Formula, Space group, Case, Functional, Remark, Calculated band gap [eV], experimental value
Ge₂BiSbTe₅, Cm, -, PBE+rVV10L, doubtful: the gap is so narrow that the bands may be crossed or inverted, 0.09, -
(001)-oriented Pt₃Au surface, C2/c, 9.1 Å slab, PW91, -, 0.00, -
CsCl-type ScAg, -, -, r2SCAN meta-GGA, -, 0.00, -
Ga2Al3As5, R3m, "(11-20) surface, 8.1 Å film", DFT (PBEsol), -, 1.05, -
(112̄0)-oriented wurtzite MgO surface, P6₃mc, 8.3 Å slab, HSE06@PBE, -, 4.69, "bulk MgO (rock salt, Fm-3m): band gap 7.83 eV"
(100)-oriented AgInSe₂ surface, P4/nmm, 3.9 Å slab, DFT (PBE), -, 0.00, "bulk AgInSe2 (chalcopyrite, I-42d): band gap 1.24 eV (direct)"
(112̄0)-oriented In₃P₂As surface, P3m1, 4.2 Å slab, HSE06@PBE, -, 2.34, -
(110)-oriented MgGeAs₂ surface, I4̄2d, 8.4 Å slab, HSE06 hybrid DFT, -, 1.49, -
BaSrZrSnO₆, F4̄3m, -, GW (G0W0@PBE), -, 6.21, -
AgCrSeTe, Cm, -, HSEsol, "doubtful: the step to a band edge, which was taken from another method's bands, may not hold here", 0.29, -
(112̄0)-oriented Mn₂BiAs surface, P6̄m2, 3.8 Å slab, DFT (PBEsol), -, 0.00, -
ordered GaTe₀.₅Se₀.₅, R3m, "two-dimensional crystal, 2-layer", PBE+D3(BJ), -, 0.91, "GaTe0.5Se0.5 (alloy, monoclinic, C2/m): band gap 1.8 eV (nanostructure, photoluminescence)"